crystal & symmetry & case & measured & theory & remark & result \\
\hline
Tc$_{2}$BH & R$\bar{3}$m, #166 & - & - & DFT-r2SCAN & - & volume 9 Å³ per atom \\
BaGaSi & P-6m2 & - & - & DFT-r2SCAN & - & formation energy -0.6 eV per atom \\
KLiHgS2 & P3m1 & - & - & DD-RSH-CAM with spin-orbit coupling & - & calculated excess of the least direct gap over the band gap by DD-RSH-CAM 0.00 eV \\
alpha-PbF$_{2}$ & - & - & refractive index = 1.83 (orthorhombic, powder, average index) & r²SCAN, of the electrons alone, at long wavelengths & - & refractive index 1.854; birefringence 0.035 \\
Ba$_{5}$In$_{5}$Bi & P$\bar{6}$m2, #187 & - & - & DFT-PBE & - & density 5.97 g/cm³; energy above competing phases 34 meV/atom; cohesive energy 2.69 eV/atom; states at Fermi level 0.31 per eV per atom \\
Al$_{3}$B$_{4}$N & R3m, #160 & - & - & DFT-r2SCAN & - & magnetic moment 0.0 μB per atom \\
Se$_{5}$S & C2/c, #15 & - & - & rev-vdW-DF2 & - & magnetic moment 0.0 μB per atom \\
α-La$_{2}$S$_{3}$ & - & - & - & r²SCAN+rVV10 & - & magnetic moment 0.0 μB per atom \\
BaPtBi & P$\bar{6}$m2, #187 & - & - & r²SCAN+rVV10, harmonic & - & lowest optical phonon at Γ (negative if imaginary) by r2SCAN 55 cm⁻¹; highest phonon at Γ without the LO shift by r2SCAN 143 cm⁻¹; lowest phonon among the waves that double the cell (negative if imaginary) by r2SCAN 26 cm⁻¹; most imaginary phonon (negative, or 0 if there is none) by r2SCAN 0 cm⁻¹; top of the phonon spectrum by r2SCAN 148 cm⁻¹; mean phonon frequency by r2SCAN 79 cm⁻¹ \\
Li2ThN2 & P-3 & - & - & r²SCAN+rVV10 & - & formation energy -1.2 eV per atom \\
stibiotantalite (TaSbO$_{4}$) & - & - & - & r²SCAN+rVV10 & - & magnetic moment 0.0 μB per atom \\
LiNb2Se4 & R-3m & - & - & r²SCAN+rVV10 & - & formation energy -1.1 eV per atom \\
Na2S2O7 & P-1 & - & - & DFT-HSE06 & - & calculated least direct gap 7.50 eV \\
Tl2IBr & P4/mmm & - & - & r²SCAN+rVV10 & - & volume 34 Å³ per atom \\
SnI$_{2}$·2H$_{2}$O & I$\bar{4}$m2, #119 & - & - & DFT-r2SCAN & - & electron effective mass 0.24 electron masses \\
kaolinite Al$_{2}$Si$_{2}$O$_{5}$(OH)$_{4}$ & - & gap: G0W0 & - & the Bethe-Salpeter equation (on r²SCAN's bands, from G0W0's gap) & - & calculated photon energy of the first bright exciton (counted from G0W0's gap) 8.26 eV \\
AgNO3 & R3c & - & - & DFT-r2SCAN & - & least direct gap in r2SCAN, from whose bands the model starts 2.41 eV \\
CsTlSe & P3m1, #156 & - & - & r²SCAN+rVV10 & - & calculated band gap 1.8 eV \\
beta-ThCl$_{4}$ & - & - & volume = 26.88 Å³/atom (diffraction) & DFT-r2SCAN & - & volume 28 Å³ per atom \\
Li$_{2}$SiF$_{6}$ & P$\bar{3}$1m, #162 & - & - & DFT-r2SCAN & - & static dielectric constant 7 \\
Sc$_{2}$TcAg & P4/mmm, #123 & - & - & DFT-r2SCAN & - & calculated band gap 0.0 eV \\
ZnInPO$_{4}$ & Pna2$_{1}$, #33 & - & - & r²SCAN+rVV10 & without LO-TO splitting & highest zone-center phonon 1099 cm⁻¹ \\
post-aragonite SrCO$_{3}$ & Pmmn, #59 & - & SrCO3 (Pnma): highest zone-centre phonon = 1546 cm⁻¹ (298 K, Raman spectroscopy) & DFT-r2SCAN & without LO-TO splitting & highest zone-center phonon 1483 cm⁻¹ \\
Sc$_{2}$Tc & I4/mmm, #139 & - & - & DFT-r2SCAN & - & density 5.17 g/cm³; energy above competing phases 9 meV/atom; states at Fermi level 1.01 per eV per atom \\